Calculations on Ba2O6TiZr (P4/mmm, no. 123) with WC yield a calculated band-gap energy of 1.92 eV. In experiments on Ba2O6TiZr (alloy, Pm-3m), the band gap is 3.3 eV (diffuse reflectance).
Calculations on Se (P3121, no. 152) (-1.5% equibiaxial strain in (0001)) with PBE+D3(BJ) yield an out-of-plane strain ε⊥ for the (0001) orientation of 0.848 %.
With PBEsol, we obtain for Si5Ge3Sn2 (R3m) (+1.5% biaxial strain in the (0001) plane, other dimensions held) a density of electronic states g(E) within roughly 0.2 eV on either side of the Fermi level of 0.046 states/eV per atom.
With SevenNet-l3i5 (machine-learned potential), we obtain for Ge3Sn (P-3m1) (-1.6% biaxial strain in the (0001) plane) a mean atomic volume of 26.2 Å³ per atom.
With r2SCAN+rVV10, we obtain for ReS2Se2W (P3m1, no. 156) a density of electronic states g(E) within roughly 0.2 eV on either side of the Fermi level of 0.485 states/eV per atom.
Calculations on CdZnSe2 (P3m1) with HSE06 yield a calculated band-gap energy of 1.73 eV. As measured, CdZnSe2 (alloy, F-43m) has a band gap of 2.1 eV (experimental value quoted from Adachi's 2009 compilation).
With PBEsol, we obtain for CdO4SnZn (Pmma, no. 51) a formation enthalpy of -1.49 eV/atom.
Calculations on a 2D sheet of S3Sb2 (constrained to the Sb2Se3 lattice) with r2SCAN yield a calculated lowest direct bandgap of 1.056 eV.